Simulation summary

compound & space group & system & theory & remark & result & experimental value \\
\hline
B1 chromium nitride & - & - & TM & not the ground state & density of states within about 0.2 eV of the Fermi energy 0.884 states/eV per atom; mean Fermi speed 2.092 10⁵ m/s; near-E$_{F}$ spin polarization 79.09 %; maximum local spin moment 2.637 μ_B & ordered moment = 2.4 μB (for Cr, in the orthorhombic phase below the Néel point, by neutron diffraction) \\
La$_{2}$Pd$_{6}$Al & P-3m1 & - & r2SCAN+SOC & - & density of states within about 0.2 eV of the Fermi energy 0.280 states/eV per atom & - \\
LaZrNi$_{2}$Ge$_{2}$ & P-3m1 & - & HISS & - & density of states within about 0.2 eV of the Fermi energy 0.315 states/eV per atom & - \\
Ti$_{4}$Al$_{5}$(110) surface & I4/mmm & film thickness 12.2 Å & hybrid DFT (HSE06) & - & density of states within about 0.2 eV of the Fermi energy 0.612 states/eV per atom & - \\
HfPtPdCu(100) surface & I-4m2 & film thickness 7.9 Å & DFT-PBEsol & - & density of states within about 0.2 eV of the Fermi energy 0.833 states/eV per atom & - \\
CaLa$_{2}$Ni$_{4}$Ga$_{2}$(001) surface & C2/m & film thickness 8.0 Å & DFT-PBEsol & - & density of states within about 0.2 eV of the Fermi energy 0.644 states/eV per atom & - \\
Sc$_{5}$Co$_{2}$In$_{4}$(100) surface & Pbam & film thickness 7.5 Å & DFT (r2SCAN) & - & density of states within about 0.2 eV of the Fermi energy 0.679 states/eV per atom & - \\
HfTi$_{2}$Ga$_{2}$ & P4/mbm & - & HISS & - & density of states within about 0.2 eV of the Fermi energy 0.674 states/eV per atom & - \\
NbWS$_{2}$Se$_{2}$ & C2/m & 2D form, 2-layer slab & r2SCAN+SOC & - & density of states within about 0.2 eV of the Fermi energy 0.459 states/eV per atom & - \\
Hf$_{2}$Zr$_{2}$Nb$_{3}$N$_{7}$(001) surface & C2/m & film thickness 14.0 Å & DFT (r2SCAN) & - & density of states within about 0.2 eV of the Fermi energy 0.335 states/eV per atom & - \\
Mg$_{3}$Zn$_{2}$Sn & P4/mmm & - & BEEF-vdW & - & density of states within about 0.2 eV of the Fermi energy 0.383 states/eV per atom & - \\
Zr$_{2}$AuC(001) surface & Cmcm & film thickness 9.3 Å & r2SCAN+SOC & - & density of states within about 0.2 eV of the Fermi energy 0.705 states/eV per atom & - \\
Fe$_{5}$Rh & C2/m & - & DFT (r2SCAN) & - & density of states within about 0.2 eV of the Fermi energy 0.479 states/eV per atom; near-E$_{F}$ spin polarization -48.26 %; maximum local spin moment 2.965 μ_B & - \\
NbW$_{4}$Mo & C2/m & - & DFT (r2SCAN) & - & density of states within about 0.2 eV of the Fermi energy 0.377 states/eV per atom & - \\
Ba$_{3}$Ag$_{2}$Sn$_{2}$ & C2/m & - & HSE12 & - & density of states within about 0.2 eV of the Fermi energy 0.440 states/eV per atom & - \\
MgNi$_{2}$Ga(110) surface & P4/mmm & film thickness 8.3 Å & hybrid DFT (HSE06) & doubtful & density of states within about 0.2 eV of the Fermi energy 0.334 states/eV per atom & - \\
CaPt$_{2}$Ga$_{2}$(100) surface & I4/mmm & film thickness 6.1 Å & DFT (r2SCAN) & doubtful & density of states within about 0.2 eV of the Fermi energy 0.347 states/eV per atom & - \\
HfGaAl & P4/nmm & - & DFT (LDA) & - & density of states within about 0.2 eV of the Fermi energy 0.385 states/eV per atom & - \\
BaNiSnGe$_{2}$(100) surface & I4mm & film thickness 4.6 Å & hybrid DFT (HSE06) & - & density of states within about 0.2 eV of the Fermi energy 0.464 states/eV per atom & - \\
MgY5Sc4 & P4/mmm & - & hybrid DFT (HSE06) & - & density of states within about 0.2 eV of the Fermi energy 1.335 states/eV per atom & - \\
TiWNi$_{2}$Si$_{2}$(010) surface & P2$_{1}$/m & film thickness 9.0 Å & DFT (r2SCAN) & - & density of states within about 0.2 eV of the Fermi energy 0.646 states/eV per atom & - \\
Sc$_{5}$PdNi$_{4}$(110) surface & P4/mmm & film thickness 4.5 Å & DFT (r2SCAN) & - & density of states within about 0.2 eV of the Fermi energy 0.753 states/eV per atom & - \\
CaYPt$_{4}$In$_{2}$(11-20) surface & P-6m2 & film thickness 9.1 Å & DFT (r2SCAN) & - & density of states within about 0.2 eV of the Fermi energy 0.431 states/eV per atom & - \\
La$_{2}$NiAl$_{4}$Ge$_{2}$(100) surface & I4/mmm & film thickness 6.3 Å & hybrid DFT (HSE06) & - & density of states within about 0.2 eV of the Fermi energy 0.316 states/eV per atom & - \\